Calculated properties

Calculations on CaSb2O4 (I4/mmm) (lattice fixed to that of CaIn2O4) with TASK yield a calculated energy band gap of 2.3 eV.
With HSE12s+SOC, we obtain for Hf2Co2SiGe3 (Amm2) a calculated energy band gap of 0.0 eV.
Calculations on Hf2TiSe6 (C2/m) (+1% [010] uniaxial strain) with BEEF-vdW (remark: doubtful: the gap is so narrow that the bands may be crossed or inverted) yield a calculated energy band gap of 0.1 eV.
Calculations on Zr2GeAs3 (P-4m2) with rSCAN yield a calculated energy band gap of 0.0 eV.
Calculations on CrFeIr2 (Pmmm) (biaxial ε∥ = +2%, (001) plane) with HISS yield a calculated energy band gap of 0.0 eV.
Calculations on PbB2S4 (I422) with RS-DDH yield a calculated energy band gap of 3.4 eV.
With PBE0-1/3, we obtain for α-PbO (-2% [110] uniaxial strain) a calculated energy band gap of 2.9 eV. Experimentally, unstrained PbO (tetragonal, P4/nmm) has a band gap of 1.9 eV (indirect).
Calculations on Ca3GeO5 (P-43m) (biaxial ε∥ = -0.5%, (001) plane) with vdW-DF2 yield a calculated energy band gap of 2.3 eV.
With DSH, we obtain for AlNbO4 (P21212) a calculated energy band gap of 4.5 eV.
With MS-B86bl, we obtain for B2 RhIn (+1% [111] uniaxial strain) a calculated energy band gap of 0.0 eV.
Calculations on ZrSiS4 (I41/amd) with HSE06 yield a calculated energy band gap of 2.5 eV.
With HSE06+D3(BJ), we obtain for Ba2N (R-3m) a calculated energy band gap of 0.0 eV. In experiments on it, the band gap is 0 eV (metallic, no gap).
Calculations on TiTaCu5Pt (Pmm2) (-3.6% biaxial strain in the (001) plane, other dimensions held) with HISS yield a calculated energy band gap of 0.0 eV.
With rev-vdW-DF2, we obtain for Ge4Sb2S7 (R-3m) (-2% [1-100] uniaxial strain) a calculated energy band gap of 0.3 eV.
Calculations on Cu3AgNb4O12 (P1) with DD-RSH-CAM yield a calculated energy band gap of 2.4 eV.
With HISS, we obtain for NbMnAl (P63/mmc) a calculated energy band gap of 0.0 eV.
Calculations on Mn2CuSnS4 (I-42m) (lattice fixed to that of Mn2AgSnS4) with PBEsol yield a calculated energy band gap of 0.0 eV.
Calculations on CdPb4S5 (I4/mmm) (lattice fixed to that of CdPb4Se5) with HSE06 yield a calculated energy band gap of 1.7 eV.
With DD-RSH-CAM, we obtain for Cs2TiClBr5 (I4mm) a calculated energy band gap of 4.2 eV.
Calculations on PtNiGe2 (Pm) (-1.2% biaxial strain in the (100) plane) with r²SCAN yield a calculated energy band gap of 0.0 eV.
With LDA, we obtain for Ba2AsBr (R-3m) a calculated energy band gap of 1.1 eV.
Calculations on Ta2WGe2 (P4/mbm) (biaxial ε∥ = -1.5%, (001) plane) with HSE06 yield a calculated energy band gap of 0.0 eV.
Calculations on PdAgZnAl (P42/mmc) with r²SCAN yield a calculated energy band gap of 0.0 eV.
Calculations on MnPb4 (Fmmm) (-1% biaxial strain in the (001) plane) with PBEsol+DMFT (remark: not the ground state) yield a calculated energy band gap of 0.0 eV.